Simulation summary

FeCo2NiB4 [Amm2] by DFT-PBEsol => lattice constant a 6.032 Å, lattice constant b 2.828 Å, lattice constant c 7.188 Å, density 7.466 g/cm³, mean distance to the nearest neighbour 1.946 Å, shortest distance from Fe to its first shell of neighbours 2.056 Å
TiFeO3 [R3c], (0001)-plane biaxial strain: +2.25% by DFT-PBEsol => lattice constant a 5.151 Å, lattice constant c 13.47 Å, density 4.882 g/cm³, mean distance to the nearest neighbour 1.935 Å, shortest distance from Fe to its first shell of neighbours 2.042 Å, longest distance from Fe to its first shell of neighbours 2.142 Å [lab value: unstrained TiFeO3 (R3c): a = 5.123, c = 13.76 Å (powder diffraction); unstrained TiFeO3 (wangdaodeite (LiNbO3 type), R3c): density = 4.9 g/cm³]
AlBN2 [R3m] by DFT-PBE => lattice constant a 2.866 Å, lattice constant c 14.06 Å, density 3.276 g/cm³, mean distance to the nearest neighbour 1.650 Å, shortest distance from Al to its first shell of neighbours 1.814 Å, longest distance from Al to its first shell of neighbours 1.888 Å
Sr5Fe2MoO10 [I4/mmm] by PBE+U => lattice constant a 5.449 Å, lattice constant c 18.13 Å